Computed values

- AlBN₂ (Cm): LDA (remark: doubtful: it includes the strain energy of another functional's geometry) formation energy from the elements -1.3 eV per atom
- palladium niobium sulfide Pd₃Nb₂S₈ (Pbam): PET-OMat-S (machine-learned potential) formation energy from the elements -0.7 eV per atom
- ordered Sn₁.₅Ge₀.₅C (P3m1): LDA (remark: doubtful: it includes the strain energy of another functional's geometry) formation energy from the elements 0.8 eV per atom
- vacancy-ordered double perovskite Cs2SnCl6 (Fm-3m): r2SCAN+D3(BJ) cell volume per atom 31 Å³/atom [experiment: volume = 30.77 Å³/atom (diffraction)]
- ordered TaGe₀.₅Sn₀.₅ (P-6m2): r²SCAN cell volume per atom 27 Å³/atom
- Ta2W (Fmmm), +1.5% uniaxial strain along [100]: r2SCAN+rVV10 theoretical energy gap 0.0 eV
- ordered Ba₀.₅Ca₀.₅Sb₂ (Pm), biaxially strained by +0.8% in the (001) plane: GGA-PBE maximum first-shell Ca–neighbour separation r_max 3.639 Å, lattice strain perpendicular to the (001) planes -0.759 %
- silver (R-3m): revPBE electronic DOS in a window of about ±0.2 eV centered on the Fermi energy 0.271 states/eV per atom
- MgAg₂SiS₄ (I-4), biaxially strained by +4.5% in the (001) plane: BLYP energy difference ΔE with respect to the unstrained lattice 13.92 meV atom⁻¹, mean in-plane stress (negative in compression) 2.051 GPa
- monoclinic ZrO2 (P21/c): PBE0@PBE theoretical smallest valence-to-conduction band gap at the same k-point 6.369 eV [experiment: smallest direct gap = 5.3 eV (monoclinic, electron energy loss spectroscopy)]
- Ga₂B₂AsSb₃ (Pm): r²SCAN cell volume per atom 22 Å³/atom
- manganese nickel oxide MnNi₃O₄ (P2/m): GGA-PBE net spin moment 0.0 μB/atom
- cobalt oxide Co₅O₈ (F-43m): GGA-PBEsol net spin moment 0.4 μB/atom
- HgPbSTe (R3m): GGA-PBEsol formation energy from the elements -0.2 eV per atom
- TaV2RuCN3 (P3m1): PET-OMAD-S (machine-learned potential) lowest Γ-point phonon frequency excluding acoustic modes (imaginary reported as negative) 94.66 cm⁻¹
- gallium lutetium oxide GaLuO₃ (R-3): SevenNet-0 (machine-learned potential) (remark: without LO-TO splitting) ω_max(Γ) 626 cm⁻¹
- Na₆SbBi (P-6m2), +1% uniaxial strain parallel to [1-100]: GGA-PBE a-axis length 5.460 Å, cell length c 9.647 Å, theoretical density 3.147 g/cc, average nearest-neighbor distance 3.159 Å, smallest first-neighbour distance of sodium 3.136 Å, maximum first-shell Na–neighbour separation r_max 3.579 Å
- chromium titanium tantalum nitride CrTiTaN₃ (P-3m1): GGA-PBEsol theoretical density 9.440 g/cc, average nearest-neighbor distance 2.096 Å, a-axis length 3.016 Å, cell length c 14.42 Å, average Ta-site bond length (6 nearest neighbors) 2.160 Å
- HfZrTi2Se8 (Pmm2), -1% biaxial strain in the (001) plane: r²SCAN (remark: doubtful: the average over energy may be far from the value at the Fermi level itself, and can even change the other way) electronic DOS in a window of about ±0.4 eV centered on the Fermi energy 0.259 states/eV per atom
- ordered CrSe₀.₅Te₀.₅ (Pmn2₁), +0.8% uniaxial strain parallel to [100]: GGA-PBEsol net spin moment 0.0 μB/atom
- zinc indium gallium oxide Zn₄InGaO₇ (P6₃/mmc), biaxially strained by +2.4% in the (0001) plane: GGA-PBE cell volume per atom 13 Å³/atom
- gallium yttrium arsenide GaY₂As₃ (Cmcm), P = 6 GPa: r2SCAN+rVV10 electronic DOS in a window of about ±0.4 eV centered on the Fermi energy 0.145 states/eV per atom
- MnPdPtNi (Pmmm), at 8 GPa: LAK net spin moment 1.3 μB/atom
- neodymium oxybromide (Cmme): r²SCAN (remark: doubtful) hole effective mass mh* harmonically averaged over directions 6.067 m_e